Simulation summary

ScIr4In4 (R-3m); DFT-r2SCAN; V/N 18 Å³/atom
Sr-La-Al compound SrLaAl4 (Imm2); DFT-r2SCAN; net magnetic moment μ 0.2 μB per atom
C15 GdNi2; DFT-r2SCAN; ΔE_f -0.3 eV per atom
Cs4Li3F7 (C2/c); DFT-r2SCAN; net magnetic moment μ 0.0 μB per atom
molybdenum disilicide (MoSi2) (Fddd), H in an interstitial position (H_i); DFT-r2SCAN; binding energy of a single interstitial H atom -1.61 eV; effective volume of one added hydrogen atom 3.6 Å3; Δμ_tot of the cell upon incorporation of a single H atom 0.00 μB
vacancy-ordered double perovskite potassium hexachloropalladate(IV) (Fm-3m); HSE06+D3; net magnetic moment μ 0.0 μB per atom
B2Ce3N3Ru2 (I4/mmm); r2SCAN+rVV10; V/N 14 Å³/atom
calcium iodide (CaI2) (R-3m), (0001) surface; r2SCAN+rVV10; surface energy γ 0.1 J/m2
TaReO6 (tantalum rhenium oxide) (R3), (01-15) surface; r2SCAN+rVV10; surface energy γ 1.1 J/m2
NaCaYCl6 (sodium calcium yttrium chloride) (R3); r2SCAN+rVV10; V/N 28 Å³/atom
TaPtGe (tantalum platinum germanide) (Pnma); DFT-r2SCAN; net magnetic moment μ 0.0 μB per atom
FNSr4Te2 (P4mm); r2SCAN+rVV10; calculated bandgap 0.7 eV
Ag3ClSe4 (R3m); r2SCAN+rVV10; density 5.27 g cm⁻³; energy above the convex hull of competing phases 88 meV atom⁻¹; cohesion energy 2.85 eV per atom
SrBe2N2 (strontium beryllium nitride) (P-3m1); DFT-r2SCAN; density 4.35 g cm⁻³; cohesion energy 4.73 eV per atom
TaO(PO4) (Cc); DFT-r2SCAN; V/N 13 Å³/atom [experiment: TaO(PO4) (P21/c): volume 14.08 Å³/atom (diffraction)]
Cs2NaBiCl6 (Fm-3m); vdW-DF3-opt2; net magnetic moment μ 0.0 μB per atom
ZrCu2Si2 (zirconium copper silicide) (I4/mmm); DFT-r2SCAN; density 6.40 g cm⁻³; energy above the convex hull of competing phases -15 meV atom⁻¹; cohesion energy 5.06 eV per atom; electronic density of states at the Fermi level N(E_F) 0.20 per eV per atom
BaAlGeH (P3m1), (11-20) surface; r2SCAN+rVV10; surface energy γ 1.0 J/m2
Mg-Au compound MgAu8 (C2/m); DFT-r2SCAN; density 16.88 g cm⁻³; electronic density of states at the Fermi level N(E_F) 0.29 per eV per atom
Ba-La-Y compound BaLa4Y5 (P-6m2); DFT-PBE; V/N 36 Å³/atom
BaMo3P3 (barium molybdenum phosphide) (P6_3/m), (10-10) surface; DFT-PBE; work function Φ 3.7 eV
MoReP (molybdenum rhenium phosphide) (Pnma); DFT-r2SCAN; net magnetic moment μ 0.0 μB per atom
La-Mg-Ag compound La2Mg3Ag (P4_332); DFT-r2SCAN; ΔE_f -0.2 eV per atom
Ba3AuH5 (Cmcm); DFT-r2SCAN; ΔE_f -0.6 eV per atom